Computed values

MnFePd3Co3 in P2/m, monoclinic by PBEsol -> net moment 1.54 μB per atom
C15 YFe2 in Fd-3m, cubic by RPBE -> net moment 1.10 μB per atom [observed: saturation moment per atom = 1 μB (10 K, saturation magnetisation)]
CaMnTe2 in C2/m, monoclinic, ε_[010] = -0.75%, uniaxial by PBE -> net moment 0.00 μB per atom
MoVSe4 in P-6m2, on the lattice of MoVS4 by PBE+D3(BJ) -> net moment 0.09 μB per atom
CuCdVF6 in P-31c, trigonal by r2SCAN -> net moment 0.22 μB per atom
Li4Nb3Mn3Te2O16 in Cm, monoclinic, ε_[010] = +2.4%, uniaxial by r2SCAN (remark: not the ground state) -> net moment 0.50 μB per atom
Re2Pt2SnSb in R3m, rhombohedral by SCAN -> net moment 0.46 μB per atom
Na2NiO2 in I4/mmm, tetragonal by LAK (remark: not the ground state) -> net moment 0.40 μB per atom